DFT results

At the DFT (r2SCAN) level, orthorhombic Nb4AsP3 [Pmm2] (-3% biaxial strain in the (001) plane) (remark: without LO-TO splitting) shows a highest Γ-point phonon frequency of 397 cm-1.
According to PBEsol+U, ZnO (-3% biaxial strain in the (10-10) plane, other dimensions held) has a theoretical lowest direct bandgap of 2.120 eV. Measurements on unstrained ZnO (P63mc) find a band gap of 3.4 eV.